Computed values

| compound | space group | system | method | remark | top optical phonon [cm-1] | measured |
|---|---|---|---|---|---|---|
| BSbO4 | I41/amd | - | PBEsol | without LO-TO splitting | 957 | - |
| WZ gallium arsenide | - | lattice parameters set to AlAs values | MACE-MPA-0 (machine-learned potential) | without LO-TO splitting | 248 | GaAs (P63mc): highest zone-centre phonon 267 cm⁻¹ (nanostructure, Raman scattering at room temperature) |